Simulation summary

compound, space group, case, functional, result, measured
Ti3Co3Ge2Si, P-6, "+3.6% uniaxial strain along [1-100], other dimensions held", MACE-MPA-0 (machine-learned potential), total energy per atom referenced to zero strain 12.18 meV per atom; applied uniaxial stress (σ > 0 for tension) 7.533 GPa, -
Cd3Y2Pb3, P-6m2, -, PW91, atomic volume 29.2 Å3/atom, -
Ge2SiC, P3m1, pressure: 12 GPa, r²SCAN, atomic volume 16.0 Å3/atom, -
Cd5ZnS5Se, P2, -1.5% [001] uniaxial strain, r²SCAN, unit cell dimension a 5.872 angstrom; b-axis length 5.885 angstrom; lattice constant c 9.085 angstrom; density ρ 4.834 g/cm^3; mean nearest-neighbor separation 2.471 angstrom; shortest Zn nearest-neighbour distance 2.347 angstrom, -
Ge2SnSe2Te, Imm2, -, GGA-PBEsol, formation energy -0.24 eV atom⁻¹, -
Pb2SnZr3O9, P-3m1, in the unit cell of Pb2SnTi3O9, r²SCAN, m_h* (harmonic average over directions) 0.404 m_0, -
YScN2, P4/mmm, -1.5% [100] uniaxial strain, PET-OMat-S (machine-learned potential), atomic volume 13.1 Å3/atom, -
MgCdWGeO6, R3, -, PET-OMat-S (machine-learned potential), Hill-averaged shear modulus G_H 43.08 GPa; Hill Young's modulus E_H 113.5 GPa; C11 181.5 GPa; C12 91.29 GPa; C13 69.96 GPa; C33 126.8 GPa, -
Mg2GeSiO6, R3, (0001) plane strained biaxially by -2%, HSE06@PBE, calculated minimum direct band gap 6.988 eV, -
Co2RuO4, Imma, -, HSE03, calculated energy gap 0.00 eV, -
Sn4O7Te, Pmm2, on the lattice of Zr4O7Te, GGA-PBEsol, density of electronic states g(E) within roughly 0.4 eV on either side of the Fermi level 0.142 states/eV per atom, -
cubic perovskite barium titanate, -, (111) plane strained biaxially by +1.2%, rSCAN, atomic volume 13.1 Å3/atom, unstrained BaTiO3 (Pm-3m): volume 13.61 Å³/atom (diffraction)